Computed values

tetragonal Mn₂PtSn (I4̄m2) by r2SCAN+rVV10 => largest atomic moment 3.95 μB, magnetisation 0.01 T, size of the spin polarisation at Fermi level 6 %, lead of parallel spins over the best other order -97 meV per magnetic atom
BaLa₂S₄ (Cmcm) by r2SCAN meta-GGA => volume 30 Å³ per atom
cesium hexachlorotantalate(V) (C2/c) by rev-vdW-DF2 => energy of formation -1.8 eV per atom [measured: CsTaCl6 (phase not stated): formation enthalpy -1410 kJ/mol (single crystal, 298 K)]
RbKCoO₃ (Aem2) by r2SCAN+U => largest atomic moment 2.84 μB, magnetisation 0.00 T, lead of parallel spins over the best other order -308 meV per magnetic atom
K₂AgAsSe₄ (Fddd) by r2SCAN+rVV10 => net moment 0.0 μB per atom
K₂CoCl₆ (Fm3̄m) by r2SCAN+U => energy of formation -1.3 eV per atom
KLiMgAs₂ (I4̄m2) by r2SCAN+rVV10 => net moment 0.0 μB per atom
bismuth oxysulfide (P3̄m1) by HSE06 hybrid DFT => calculated least direct gap 2.83 eV
(SeS₇)₂(I₂) (C2/m) by r2SCAN+D4 => density 2.43 g/cm³, energy above competing phases 40 meV/atom
NaOH·4H₂O (Pm) by r2SCAN+rVV10 => calculated band gap 4.8 eV
YbNiC₂ (Amm2) by r2SCAN meta-GGA => shear modulus 96 GPa, Young's modulus 235 GPa
Cs2NiSb2 (Ibam) by HSE06 hybrid DFT => calculated band gap 0.0 eV
TaNiAs (Pnma) by r2SCAN meta-GGA => energy of formation -0.5 eV per atom
potassium manganate(VII) (R3̄m) by r2SCAN meta-GGA => volume 18 Å³ per atom [measured: KMnO4 (Pnma): volume 16.20 Å³/atom (diffraction)]
BiMnTeO₆ (C2/c) by r2SCAN+U => calculated band gap 0.9 eV
Sc₂O₂(SO₄) (I222) by PBE0 => net moment 0.0 μB per atom
Mn₄Br₅Cl₅ (Cm) by r2SCAN+rVV10 => density 3.79 g/cm³, energy above competing phases 19 meV/atom, cohesive energy 3.26 eV/atom
NaEuTiO₄ (P4/nmm) by r2SCAN meta-GGA => density 5.38 g/cm³, cohesive energy 5.75 eV/atom
Y₂Pt₃Si (P2₁) by r2SCAN meta-GGA => calculated band gap 0.0 eV
LuInTe₂ (P6₃/mmc) by r2SCAN+rVV10 => density 7.03 g/cm³, energy above competing phases 29 meV/atom, cohesive energy 4.11 eV/atom, states at Fermi level 0.02 per eV per atom
Tl₂NiMnCl₆ (P4/mmm) by r2SCAN+U+rVV10 => volume 23 Å³ per atom
Li3PS4 (P-43m) by HSE06 hybrid DFT => net moment 0.0 μB per atom
Fe2ReN3 (P-6m2) by r2SCAN meta-GGA => density 9.88 g/cm³, cohesive energy 5.18 eV/atom, states at Fermi level 0.302 per eV per atom
(N3S4)(HSO4) (P1) by r2SCAN+D4 => density 2.16 g/cm³, energy above competing phases 251 meV/atom